ordered Ga1.5Al0.5O3 (space group Cm, No. 8), under +4.5% shear between [100] and [010]
functional: DFT-PBEsol
calculated lowest direct bandgap: 2.486 eV
lab value: Ga1.5Al0.5O3 (alloy, monoclinic beta, C2/m): band gap = 5.15 eV (film, XPS energy loss onset)

CoSe (space group Cmcm), -2% biaxial strain in the (001) plane
functional: MACE-MPA-0 (machine-learned potential)
average volume per atom: 14.7 Å^3/atom
lab value: unstrained CoSe (P63/mmc): volume = 15.12 Å³/atom (diffraction)

hafnium titanium vanadium oxide HfTi2VO8 (space group Cm, No. 8)
functional: DFT-PBE
ΔH_f: -2.97 eV/atom

gallium arsenide GaAs, +2% biaxial strain parallel to (110)
functional: GFN1-xTB (tight binding)
lowest q = 0 optical phonon frequency ν_opt (minus sign if imaginary): 195.9 cm⁻¹

hcp Cu (space group P63/mmc)
functional: DFT-PBE
density of states N(E) averaged over approximately E_F ± 0.2 eV: 0.326 states/eV per atom
mean Fermi speed: 9.570 10⁵ m/s

ZnCdTe2 (space group P3m1), -2.25% uniaxial strain along [11-20]
functional: DFT-PBE
average volume per atom: 32.5 Å^3/atom

Au2CuClBr2 (space group P3m1, No. 156)
functional: PW91
remark: doubtful: it includes the strain energy of another functional's geometry
ΔH_f: 0.01 eV/atom

chromium tantalum oxide CrTaO4 (space group I41md, No. 109), +2% biaxial strain parallel to (001)
functional: DFT-PBEsol
average volume per atom: 11.0 Å^3/atom

hafnium platinum sulfide HfPtS4 (space group P2/m, No. 10), +0.8% biaxial strain parallel to (001)
functional: MACE-MPA-0+D3(BJ) (machine-learned potential)
average volume per atom: 20.1 Å^3/atom

Mo3P (space group I-42m), +1% biaxial strain in the (001) plane, other dimensions held
functional: DFT-PBE
density of states N(E) averaged over approximately E_F ± 0.4 eV: 0.734 states/eV per atom
strain energy E_s: 4.818 meV atom⁻¹
average in-plane stress (σ_xx + σ_yy)/2 (tensile > 0): 5.494 GPa

ScBN2 (space group P-62m, No. 189), lattice parameters set to AlBN2 values
functional: rev-vdW-DF2
mean distance to the closest neighbouring atom: 1.526 Å
⟨d_NN⟩ (Sc site, 3-fold coordination): 1.888 Å

magnesium cadmium sulfide MgCd2S3 (space group Imm2, No. 44)
functional: PBEsol+D3(BJ)
calculated band gap: 1.66 eV